cubic ordered Sr0.75Ca0.25Se in Pm-3m, +2.25% [110]/[001] shear strain
functional: DFT (PBEsol)
static dielectric constant: 12.8

trigonal Li2Ta2SeTe3 in P3m1
functional: DFT (PBEsol)
remark: doubtful
static dielectric constant: 18.3

monoclinic TlSbF4 in C2
functional: DFT (PBEsol)
static dielectric constant: 12.1

21H-SiC, biaxially strained by +3% in the (0001) plane, cell otherwise fixed
functional: DFT (PBEsol)
static dielectric constant: 10.9
experimental value: unstrained SiC (phase not stated, 6-layer polytype): static permittivity = 9.7 (given for both 3C and 6H polytypes)

cubic Cs2SiH6 in Fm-3m
functional: DFT (LDA)
static dielectric constant: 6.1

tetragonal ordered Mg0.25Zn0.75Se in P-4m2
functional: DFT (PBEsol)
static dielectric constant: 9.5

cubic CsSrH3 in Pm-3m, -1% [001] uniaxial strain
functional: DFT (PBEsol)
static dielectric constant: 18.6

cubic Cs2SnF6 in Fm-3m
functional: DFT (PBEsol)
static dielectric constant: 6.7

rhombohedral Cu2AlInO4 in R-3m
functional: DFT (PBEsol)
remark: doubtful
static dielectric constant: 9.7

monoclinic CsKGe2H6 in Pm
functional: DFT (PBEsol)
static dielectric constant: 8.0

monoclinic Sn3Si2GeN8 in Cm, P = 2.5 GPa
functional: DFT (PBEsol)
remark: doubtful
static dielectric constant: 19.5

orthorhombic InAlPAs in Pmm2
functional: DFT (PBEsol)
remark: doubtful
static dielectric constant: 13.2

orthorhombic ordered Ta0.5Nb0.5N in Imm2, (001)-plane biaxial strain: -1%
functional: DFT (PBEsol)
remark: doubtful
static dielectric constant: 24.1

vacancy-ordered double perovskite Rb2PtCl6, (001)-plane biaxial strain: +1%
functional: r²SCAN+D3(BJ)-ATM
static dielectric constant: 5.5

rock-salt LiCl
functional: DFT (PBEsol)
static dielectric constant: 11.4
experimental value: static permittivity = 11.05 (static)

chalcopyrite MgSiN2 in I-42d, (001)-plane biaxial strain: -1.2%
functional: DFT (PBEsol)
static dielectric constant: 8.7
experimental value: unstrained MgSiN2 (Pna21): static permittivity = 10 (powder)